Q: What does r²SCAN give for Fe₄Zn₉ (211) [I4̄3m, #217]?
A: The specific surface energy is 1.46 J/m^2.

Q: What does r2SCAN+rVV10 give for the (110) surface of HCl [Cmc21]?
A: The specific surface energy is 0.10 J/m^2.

Task: estimate the HSE06 result for Sr₂SiS₄ [P2₁, #4].
Answer: computed band gap E_g 3.98 eV
In experiments on Sr2SiS4 (P21/m), the optical gap is 4.35 eV (roughly, the onset of absorption, at an unstated temperature, by diffuse reflectance, on a powder).

Q: What does r²SCAN give for Sr₂Pb₃O₈ [C2/m, #12]?
A: The r2SCAN-BTE κ_l ∥ a at 300 K is 5.08 W m⁻¹ K⁻¹, the lattice thermal conductivity along the b axis at 300 K (BTE, r2SCAN) is 5.79 W m⁻¹ K⁻¹, the c-axis κ_lat at 300 K from first-principles Boltzmann transport (r²SCAN) is 6.71 W m⁻¹ K⁻¹, the mean free path above which phonons carry half of the heat at 300 K (Boltzmann transport, r²SCAN) is 73.5 nm, the direction-averaged phonon thermal conductivity of the isotopically pure crystal at 300 K from the Boltzmann transport equation with r2SCAN is 5.80 W m⁻¹ K⁻¹ and the r2SCAN BTE 4ph share of heat-carrying phonon scattering at T = 300 K is 4.3 %.

Q: What does strained cells' stresses (r2SCAN+rVV10) give for Sn₂SiTe₆ [C2/c, #15] (temperature: 600, bands: hse06, carriers: holes, doping: 19)?
A: The longitudinal elastic stiffness given to AMSET is 29 GPa.

Task: estimate the r²SCAN result for ordered In₀.₂₅Ga₀.₇₅N (111) [P4̄3m, #215] (remark: may be polar).
Answer: specific surface energy 2.06 J/m^2

Q: What does BSE on r2SCAN give for zircon-type holmium phosphate?
A: The P K-edge XLD is 0.75 Mb and the energy of the first P K-edge peak below the conduction band minimum (BSE) is 1.9 eV.

Q: What does r2SCAN+rVV10 give for BiAlTeCl₄ (211) [I4̄, #82]?
A: The specific surface energy is 0.22 J/m^2.